Calculated properties

SiC: 4H-SiC with 3 C added, in charge state +1, structure 2cd7c0 was studied in r2SCAN, where its energy from the start equals -1.87 eV.
Cl|Si1Ge1Si2|F at +2% strain with 25×10¹² electrons per cm² was studied in Quantum ESPRESSO (PBE, charged gate), where its Stark shift of the gap equals 32 meV, its gate voltage equals 1.55 V and its capacitance-equivalent thickness equals 1.57 nm.
a 4-µm-thick 2H-AlGaN2 drift layer doped to 2.3 × 10¹⁶ cm⁻³ was studied in VASP (PBE), where its breakdown voltage equals 1010 V, its peak field at breakdown equals 3.47 MV/cm, its log10 of the tunnelling current at breakdown equals -3.89 A/cm² and its electrons' drift velocity at breakdown equals 0.932 10⁷ cm/s.
Pt3In/Re(0001) under +2% strain at 250 °C was studied in VASP (RPBE), where its lowest exchange energy with the second layer equals 1.17 eV, its CO adsorption energy equals -0.859 eV and its C-O stretch of atop CO equals 2047 cm⁻¹.
Within DD-r²SCANH with spin-orbit coupling, orthorhombic aluminum oxide bromide (space group Pmmn, #59) is found to have a computed band gap of 7.05 eV.
trigonal TlMnSbO6 (space group P312, #149) was studied in two-component LDA, where its positron lifetime in the perfect crystal equals 166 ps.
the (100) cubic CaAuBi surface (same orientation, cut at a different position) was studied in r2SCAN, where its surface energy equals 0.80 J/m2.
K2SiS3 (space group C2/m) was studied in DD-r²SCANH, where its excess of the least direct gap over the band gap by DD-r2SCANH equals 0.10 eV.
Within r²SCAN+rVV10, tetragonal PtPb2 (space group I4/mcm, #140) is found to have a density of 14.43 g/cm³, an energy above competing phases of 45 meV/atom, a cohesive energy of 4.28 eV/atom and a states at Fermi level of 0.46 per eV per atom.
Within PBE, ThRh (space group Cmcm) is found to have a volume of 23.4 Å³/atom.
the (0001) hexagonal BaC6 surface (space group P63/mmc, #194) was studied in r²SCAN+rVV10, where its surface energy equals 0.63 J/m2.
monoclinic AcRuSn2 (space group P21/m, #11) was studied in r2SCAN, where its volume equals 26.6 Å³/atom.
Within PET-MAD, on structures that it relaxed and DFT didn't, the (001) surface of LaMn2Si2 (space group I4/mmm) (remark: on the La side of (001), nearest to Si) is found to have a barrier to splitting gaseous N2 by a learned potential, which relaxed the structures of 0.06 eV, a barrier to splitting adsorbed N2 by a learned potential, which relaxed the structures of 0.93 eV and a transition-state energy for splitting N2 by a learned potential, which relaxed the structures of 0.06 eV.
tetragonal LuMg2 (space group P4/nmm, #129) was studied in r2SCAN, where its formation energy equals -0.03 eV/atom.
Within HSE06, tetragonal Th2N2Te (space group I4/mmm, #139) is found to have a volume of 21.9 Å³/atom. When Th2N2Te (I4/mmm) is measured, the volume is 21.81 Å³/atom (diffraction).
Within PBE, La2PTe (space group R-3m) is found to have a volume of 30.7 Å³/atom.
Within VASP (PBE, rigid bands), CN|Si3|H at +2% strain with 20×10¹² electrons per cm² is found to have a Stark shift of the gap of 5 meV.
Within r²SCAN+rVV10, rhombohedral LiMgI3 (space group R-3, #148) is found to have a net magnetic moment of 0.00 μB/atom.
Within HSE06, lucabindiite (KAs4O6Cl) is found to have a computed least direct gap of 4.69 eV.
LaDyRu2Si2 (space group P4/nmm) was studied in r2SCAN, where its density equals 7.56 g/cm³, its energy above competing phases equals -1 meV/atom and its states at Fermi level equals 0.59 per eV per atom.
Within r²SCAN+rVV10, rhombohedral sodium hexafluorobismuthate (space group R-3, #148) is found to have a mean electron effective mass of 1.28 m_e.
cubic Yb2OsIr (space group Fm-3m, #225) was studied in r²SCAN+rVV10, where its net magnetic moment equals 0.41 μB/atom.
orthorhombic CeTh2O6 (space group Immm, #71) was studied in HSE06, where its computed least direct gap equals 3.56 eV.
Within PBE, tetragonal BaScGe (space group P4/nmm, #129) is found to have a net magnetic moment of 0.18 μB/atom.